DFT results

| Compound | Symmetry | Case | Functional | Remark | Highest Γ-point phonon frequency [cm^-1] | lab value |
|---|---|---|---|---|---|---|
| alpha-strontium metasilicate | - | +3.6% biaxial strain in the (001) plane | r2SCAN | without LO-TO splitting | 1135 | - |
| MgZr2ScN | P4/mmm | on the lattice of ScZr2ZnN | PBEsol | without LO-TO splitting | 605 | - |
| Zr2RuSi2 | Immm | +0.5% uniaxial strain along [001] | r2SCAN | without LO-TO splitting | 433 | - |
| Mo3S5Te | Cm | - | rVV10 | without LO-TO splitting | 421 | - |
| ordered ZnS0.6Se0.2Te0.2 | R3m | -1.5% biaxial strain in the (10-10) plane | r2SCAN | without LO-TO splitting | 344 | - |
| Al2AgAsSe2 | I-4m2 | - | PBEsol | without LO-TO splitting | 394 | - |
| Au8SF6 | R-3 | - | PBEsol | without LO-TO splitting | 398 | - |
| Li2AlO2F | P-3m1 | - | PBEsol | without LO-TO splitting | 766 | - |
| D03 AlCu3 | - | - | PBEsol | without LO-TO splitting | 297 | - |
| GaTa3 | P4/mmm | - | HSE06 | without LO-TO splitting | 204 | - |
| geikielite (magnesium titanium trioxide) | R-3 | -4.5% uniaxial strain along [0001] | r2SCAN | without LO-TO splitting | 724 | unstrained MgTiO3 (R-3): highest zone-centre phonon = 714 cm⁻¹ (powder, 293 K, Raman spectroscopy) |
| AlCdAsS | R3m | on the lattice of CdGaAsS | WC | without LO-TO splitting | 403 | - |
| Zn6Au2CuNb3 | Cmmm | -3.6% uniaxial strain along [010], other dimensions held | PBEsol | without LO-TO splitting | 254 | - |
| cubic columbium carbide | - | +1.5% uniaxial strain along [111] | PET-MAD-S 1.6 (machine-learned potential) | without LO-TO splitting | 417 | unstrained NbC (Fm-3m): zone-centre TO phonon = 17 THz (zone-centre optical mode, TO and LO not distinguished) |
| barium aluminum niobate | Fm-3m | - | PBEsol | without LO-TO splitting | 760 | - |
| In2CuSrGe | I4mm | - | PBEsol | without LO-TO splitting | 229 | - |
| Cs2KInBr4 | P2/m | at 6 GPa | PBEsol | without LO-TO splitting | 187 | - |
| ThLiNSe | R-3m | +6.75% shear strain between [11-20] and [1-100] | HSE06 | without LO-TO splitting | 579 | - |
| gallium(III) phosphate | Cmcm | on the lattice of GaVO4 | r2SCAN+D3(BJ) | without LO-TO splitting | 1080 | - |
| Na2RbH2F | I4/mmm | - | HSE06 | without LO-TO splitting | 963 | - |
| Bi2PdSrO6 | R3 | - | PBEsol | without LO-TO splitting | 604 | - |
| MoTaSe3Te | P3m1 | - | r2SCAN+D3(BJ) | without LO-TO splitting | 313 | - |
| VAl3Fe6Si2 | Cmmm | -0.8% uniaxial strain along [001] | PET-OMat-S (machine-learned potential) | without LO-TO splitting | 402 | - |
| Zn4ScSr | Pmmm | - | r2SCAN | without LO-TO splitting | 216 | - |
| CV2 | P-3m1 | +3.6% shear strain between [0001] and [1-100] | MACE-MPA-0 (machine-learned potential) | without LO-TO splitting | 561 | - |
| TiGaB | P-6m2 | +1% biaxial strain in the (0001) plane | HSE06 | without LO-TO splitting | 615 | - |
| Mg2Zn3S4Te | R3m | - | PBEsol | without LO-TO splitting | 386 | - |
| iridium disulphide | P42/mnm | - | r2SCAN | without LO-TO splitting | 485 | - |
| 1T-HfSe2 | P-3m1 | -0.8% uniaxial strain along [11-20] | rev-vdW-DF2 | without LO-TO splitting | 216 | - |
| ordered Cs0.5Rb0.5CdP | P4mm | +1.6% biaxial strain in the (001) plane | PET-MAD-S 1.6+D3(BJ) (machine-learned potential) | without LO-TO splitting | 238 | - |
| AlZrSc2C | P4/mmm | - | MACE-MPA-0 (machine-learned potential) | without LO-TO splitting | 407 | - |
| Sn2AgTe3 | Immm | - | PBEsol | without LO-TO splitting | 122 | - |